DFT-r2SCAN gives Cs₂HfO₃ (Cmcm) a volume per atom of 21.5 Å3/atom. DFT-r2SCAN gives MgZnPbMnO6 (R3) a volume per atom of 10.9 Å3/atom. DFT-PBEsol predicts that Sn₃SeTe₂ (P3m1) (ordered P3m1 structure with 33% unlike-atom pairs) has a volume per atom of 29.2 Å3/atom. DFT-r2SCAN predicts that LaNi2S4 (I41/a) has a volume per atom of 19.4 Å3/atom. PBEsol+SOC gives AlMo (C2/m) a volume per atom of 15.0 Å3/atom. DFT-PBEsol predicts that Sr₂MgBN₃ (P4/mmm) has a volume per atom of 15.6 Å3/atom. optPBE-vdW gives wurtzite indium nitride (P6₃mc) a volume per atom of 16.2 Å3/atom. In the lab, InN (P63mc) shows a volume of 15.39 Å³/atom (diffraction). MACE-MPA-0 (machine-learned potential) gives GeSi₆C (R3m) a volume per atom of 18.3 Å3/atom.